At the HSE06+D3(BJ) level, CH7B3O (P-1, No. 2) (remark: doubtful: it includes the strain energy of another functional's geometry) shows a heat of formation of -0.11 eV atom⁻¹. At the GGA-PBEsol level, Ti2CoPt2CuAl2 (P-4m2, No. 115) (+1.5% shear, axes [001] and [100]) (remark: not the ground state) shows a net magnetic moment μ of 0.23 μ_B/atom. According to rev-vdW-DF2, VAs (vanadium arsenide) (I41md, No. 109) has a cell volume per atom of 15.0 Å^3/atom. According to PET-OMat-S (machine-learned potential), NiAg2CuAl4 (P3m1, No. 156) has a lowest optical phonon frequency at Γ (imaginary shown as negative) of 42.61 cm⁻¹. At the HSE06+D3(BJ) level, HfZrSn2Se8 (P-1, No. 2) (remark: doubtful) shows a calculated smallest direct gap of 0.233 eV. At the MACE-MPA-0 (machine-learned potential) level, Fe4Co2PdNi (P4mm, No. 99) (uniaxial [110] strain of +2%) (remark: doubtful: it relaxed to a cell whose proportions differ from the given one's by over 8%) shows a strain energy per atom of 1.625 meV atom⁻¹ and a stress along the uniaxial loading direction (positive for tension) of 2.200 GPa. According to PET-OMat-S (machine-learned potential), NbNi6Si (P4/mmm) has a heat of formation of -0.34 eV atom⁻¹. According to r²SCAN, HfWO4 (P4/nmm) (+2% biaxial strain in the (001) plane, other dimensions held) has a ⟨d_NN⟩ of 2.177 Å, a shortest bond length from O to its first coordination sphere of 2.163 Å and a longest O bond length in the first coordination shell of 2.559 Å. According to HSE06, Magnéli phase Ti9O17 (biaxial ε_∥ = +2%, (010) plane) has a cell volume per atom of 10.7 Å^3/atom. Experiment gives unstrained Ti9O17 (P-1) a volume of 10.45 Å³/atom (diffraction). According to MACE-MPA-0 (machine-learned potential), Co2Pd3Fe (Pmm2, No. 25) (uniaxial [001] strain of -1.5%) has a cell volume per atom of 13.6 Å^3/atom. At the GGA-PBEsol level, SrPb3V2O8 (Amm2, No. 38) (lattice fixed to that of Ba3SrV2O8) shows a net magnetic moment μ of 0.13 μ_B/atom. According to r2SCAN+SOC, Ti2InTe4 (P2/m, No. 10) (remark: doubtful) has an electronic DOS in a window of about ±0.2 eV centered on the Fermi energy of 0.677 states/eV per atom. At the HSE06 level, HgIrF6 (R-3, No. 148) shows a heat of formation of -1.58 eV atom⁻¹. According to GGA-PBEsol, AgAlGeO4 (I-4, No. 82) (biaxial ε_∥ = +2.4%, (001) plane) has a strain energy per atom of 3.772 meV atom⁻¹ and a mean biaxial stress (tension positive) of 1.812 GPa. At the GGA-PBEsol level, RhCoZnAl (F-43m, No. 216) shows a C44 of 122.5 GPa, a Poisson's ratio (Voigt–Reuss–Hill average) of 0.291, an isotropic aggregate V_P of 6.169 km s⁻¹, a transverse wave speed c_T in a polycrystalline solid of 3.350 km s⁻¹ and a Debye temperature (elastic) of 482.2 K. At the HSE06 level, Mg2Zn3SSe4 (R3m, No. 160) shows a heat of formation of -1.10 eV atom⁻¹.